Zr$_{2}$SSe$_{2}$Te (Cm, monoclinic) / rev-vdW-DF2 / atomic volume: 27 Å³/atom
vacancy-ordered double perovskite rubidium hexachlorostannate / vdW-DF-cx / atomic volume: 29 Å³/atom; vs observed: volume 28.94 Å³/atom (diffraction)
indium hafnium oxide (In$_{2}$HfO$_{5}$) (Cmcm, orthorhombic) / DFT (r2SCAN) / atomic volume: 14 Å³/atom
HfZrO4 (P-4m2), at 5 GPa / PET-MAD-S 1.6 (machine-learned potential) / atomic volume: 11 Å³/atom
MgCdO2 (R3m) / MACE-MPA-0 (machine-learned potential) / atomic volume: 15 Å³/atom
AgNi2Co3 (P4/mmm) / DFT (PBEsol) / atomic volume: 12 Å³/atom
Ca$_{4}$O$_{3}$F$_{2}$ (C2/m, monoclinic) / DFT (PBEsol) / atomic volume: 15 Å³/atom
Cs$_{2}$GeF$_{4}$Br$_{2}$ (I4/mmm, tetragonal) / r2SCAN+SOC / atomic volume: 29 Å³/atom
Ag3TaSSe3 (R3m), -0.75% biaxial strain in the (0001) plane / rev-vdW-DF2 / atomic volume: 29 Å³/atom
Ba2N2Br (C2/c), -1.6% uniaxial strain along [100] / DFT (PBEsol) / atomic volume: 24 Å³/atom
Ga$_{2}$NAs (P-4m2, tetragonal) / hybrid DFT (HSE06) / atomic volume: 16 Å³/atom
Os$_{2}$Ca$_{2}$Ge$_{2}$C (C2/m, monoclinic) / PET-OMAD-S (machine-learned potential) / atomic volume: 18 Å³/atom